Crystal  Symmetry  System  Theory  Remark  Cell volume per atom [Å³/atom]  observed
Sn3Si5GeC3  Cm  -3% biaxial strain in the (001) plane  r2SCAN  -  17.4  -
Hf2Zr2Al3  P6/mmm, no. 191  -  r2SCAN  -  19.4  -
alpha-LiGaO2  R-3m  -  SevenNet-l3i5 (machine-learned potential)  -  9.2  LiGaO2 (Pna21): volume = 10.75 Å³/atom (diffraction)
Ti3TaIn2  P4/mmm  at 7.5 GPa  HSE06  -  17.5  -
ZnTe  P6422  -1.6% uniaxial strain along [1-100]  bond-order (force field)  doubtful: it relaxed to a cell whose proportions differ from the given one's by over 8%  24.5  unstrained ZnTe (F-43m): volume = 28.22 Å³/atom (diffraction)
chalcopyrite CuAlSe2  I-42d  -2% biaxial strain in the (100) plane  PBEsol  -  20.9  unstrained CuAlSe2 (I-42d): volume = 21.54 Å³/atom (diffraction)
GaIn4N5  Imm2  -  HSE06  -  14.6  -
CsKHgTe  F-43m, no. 216  -  AM05  -  38.9  -
Na2GeN2  I4/mmm, no. 139  biaxially strained by -1.5% in the (100) plane  SOGGA  -  15.7  -
Sc6AlN7  Immm  -0.8% biaxial strain in the (001) plane  HSE06  -  10.8  -
Hf3ZrSn2  P-4m2, no. 115  biaxially strained by -1.5% in the (001) plane  PET-OMat-S (machine-learned potential)  -  22.4  -
Mo8FeW  P-1, no. 2  -  BEEF-vdW  not the ground state  15.6  -
In3GaAs2Sb2  Cm  -  PET-OMat-S+D3(BJ) (machine-learned potential)  -  30.2  -
CrAs2  P-6m2, no. 187  -  MACE-MPA-0 (machine-learned potential)  doubtful: it relaxed to a cell whose proportions differ from the given one's by over 8%  16.5  -
AgCuS  Cmcm, no. 63  -  HSE06  -  19.2  volume = 18.00 Å³/atom (diffraction)
HfZr2N  C2, no. 5  -  PET-OMat-S (machine-learned potential)  -  18.0  -